First-principles data

Crystal	Symmetry	Case	Method	EPC constant λ	Electronic mean free path at T = 300 K [nm]	experiment
WTaNbAl9	Fmm2	-	DFT (r2SCAN)	0.496	6.063	-
LaZn$_4$In	Cmmm, No. 65	-	DFT (r2SCAN)	0.321	11.33	-
full-Heusler LuPd$_2$Sn	-	keeping the ScPd$_2$Sn lattice	DFT (r2SCAN)	0.633	5.056	unstrained LuPd2Sn (Fm-3m): electron–phonon coupling constant 0.58 (polycrystal, by McMillan's formula, inverted McMillan formula from Tc and the Debye temperature)
MgAuSn	F-43m, No. 216	keeping the MgCuSn lattice	DFT (r2SCAN)	0.257	22.50	-